DFT results

[MACE-MPA-0 (machine-learned potential)] rhombohedral ScAlGa2N4 in R3m: V/N = 9.8 Å3/atom
[PET-OMat-S (machine-learned potential)] MoCo2 in Fd-3m: V/N = 12.0 Å3/atom
[r²SCAN] AgCu4NiSn2 in Pm, +0.8% biaxial strain in the (010) plane: V/N = 14.7 Å3/atom
[PET-OMat-S (machine-learned potential)] orthorhombic FeCoPtNi in Pmmm: V/N = 12.4 Å3/atom
[PBE] orthorhombic Ti2CdPb in Imma: V/N = 19.8 Å3/atom
[GFN1-xTB (tight binding)] hcp Ru in P63/mmc, +0.75% biaxial strain in the (10-10) plane: V/N = 14.2 Å3/atom; vs experiment: unstrained Ru (P63/mmc): volume 13.57 Å³/atom (diffraction)
[PBEsol] hexagonal Y5GaN6 in P-6m2: V/N = 16.0 Å3/atom
[Vashishta (force field)] α-quartz silica in P3_121: V/N = 12.6 Å3/atom; vs experiment: volume 12.58 Å³/atom (diffraction)
[SevenNet-l3i5 (machine-learned potential)] Sr2RhO4 in I4/mmm: V/N = 14.2 Å3/atom
[r²SCAN+D4] trigonal InB2N2P in P3m1: V/N = 10.2 Å3/atom
[MACE-MPA-0 (machine-learned potential)] monoclinic Cd5MnSe2Te4 in Cm: V/N = 33.8 Å3/atom
[MACE-MPA-0 (machine-learned potential)] NbCo in P-6m2: V/N = 14.8 Å3/atom
[SevenNet-0 (machine-learned potential)] gamma-tungsten trioxide, +0.8% axial strain in the [001] direction: V/N = 14.4 Å3/atom; vs experiment: unstrained WO3 (P21/c): volume 13.24 Å³/atom (diffraction)
[PBE] monoclinic InGa2Al3N6 in Cm: V/N = 11.8 Å3/atom
[PBEsol] monoclinic Ge2HfN4 in Pm, +1.5% (010) biaxial strain: V/N = 14.1 Å3/atom
[PBE] tetragonal AlWRu in I4mm, at 16 GPa: V/N = 13.6 Å3/atom
[RPBE] lonsdaleite (carbon): V/N = 5.8 Å3/atom; vs experiment: volume 5.56 Å³/atom (diffraction)
[PET-OMat-S (machine-learned potential)] tetragonal HfW2VN2 in P4mm, at 2 GPa: V/N = 12.2 Å3/atom
[PBEsol] monoclinic gadolinium orthogallate in C2/m: V/N = 13.6 Å3/atom
[PBE] monoclinic PtNi3Sn2Si2 in Pm: V/N = 15.5 Å3/atom
[PET-MAD-S 1.6 (machine-learned potential)] K2NaAlF6 in Fm-3m, -2.25% biaxial strain in the (111) plane: V/N = 12.8 Å3/atom; vs experiment: unstrained K2NaAlF6 (Fm-3m): volume 13.36 Å³/atom (diffraction)
[MACE-MPA-0 (machine-learned potential)] NaCl-type manganese telluride (remark: not the ground state): V/N = 24.2 Å3/atom; vs experiment: volume 26.73 Å³/atom (diffraction)
[PET-MAD-S 1.6+D3(BJ) (machine-learned potential)] InGaS3 in Cm, -0.75% biaxial strain in the (010) plane: V/N = 20.9 Å3/atom
[PBEsol] Sc2GaAlO6 in R3, at 7.5 GPa: V/N = 9.8 Å3/atom